r2SCAN+rVV10 run on Cs3Mg2F7 (space group I4/mmm) finished: bulk modulus = 53 GPa
DFT-r2SCAN run on Ru2KS2 (space group #139) finished: bulk modulus = 70 GPa
DFT-r2SCAN run on MoHfSi (space group #62) finished: bulk modulus = 197 GPa
r2SCAN+rVV10 run on IrOsSbTeS2 (space group P21) finished: bulk modulus = 162 GPa
DFT-r2SCAN run on Ta2La5O12 (space group #12) finished: bulk modulus = 142 GPa
r2SCAN+rVV10 run on V2Ni2AgNaO8 (space group #11) finished: bulk modulus = 119 GPa
r2SCAN+rVV10 run on Sn10Mn5VSb2 (space group #22) finished: bulk modulus = 59 GPa
DFT-r2SCAN run on MoCu3AsSe3 (space group #36) finished: bulk modulus = 43 GPa
DFT-r2SCAN run on Ti2HfCr3In2Tl4Se16 (space group #5) finished: bulk modulus = 33 GPa
r2SCAN+rVV10 run on Sc5SeS4 (space group R-3m) finished: bulk modulus = 105 GPa
r2SCAN+U run on W8AlY7O32 (space group #69) finished: bulk modulus = 193 GPa
DFT-r2SCAN run on Ge3N4 (space group #174) finished: bulk modulus = 99 GPa [expt.: Ge3N4 (Fd-3m): bulk modulus 295 GPa (powder, high-pressure equation of state)]